mBEEF run on Sc₂Y₂Se₃S [Pm] finished: volume = 21.8 Å³/atom
HSE06 run on P-AlTi₃C finished: volume = 14.3 Å³/atom
PBEsol run on Au2CuSn [R3m] finished: volume = 18.5 Å³/atom
PET-OMAD-S (machine-learned potential) run on SrZn2As2 [P-3m1] finished: volume = 21.8 Å³/atom
HSE12 run on Pt2Pd2Cd [Immm] finished: volume = 15.7 Å³/atom
MACE-MPA-0 (machine-learned potential) run on Sn₂Cs₂Cl₅I [Amm2], -1% isotropic strain within the (001) plane finished: volume = 38.2 Å³/atom
r2SCAN+D3(BJ)-ATM run on BNbO₄ [F4̄3m] finished: volume = 18.2 Å³/atom; vs measured: BNbO4 (I41/amd): volume = 8.81 Å³/atom (diffraction)
r2SCAN run on beryllium oxide (BeO) [I4/m] finished: volume = 8.0 Å³/atom; vs measured: BeO (P63mc): volume = 6.90 Å³/atom (diffraction)